Calculated properties

According to r2SCAN meta-GGA, Pd₄H in Pm3̄m has a volume per atom of 12.5 Å^3/atom. At the r2SCAN meta-GGA level, Dion–Jacobson RbCa₂Ta₃O₁₀ shows a volume per atom of 14.4 Å^3/atom. In experiments on RbCa2Ta3O10 (P4/mmm), the volume is 13.99 Å³/atom (diffraction). According to r²SCAN+rVV10, SrGa₂S₄ in Cccm has a volume per atom of 23.4 Å^3/atom. According to r2SCAN meta-GGA, Heusler ScNi2Sn in Fm-3m has a volume per atom of 15.0 Å^3/atom. Measurements on ScNi2Sn (Fm-3m) find a volume of 15.10 Å³/atom (diffraction).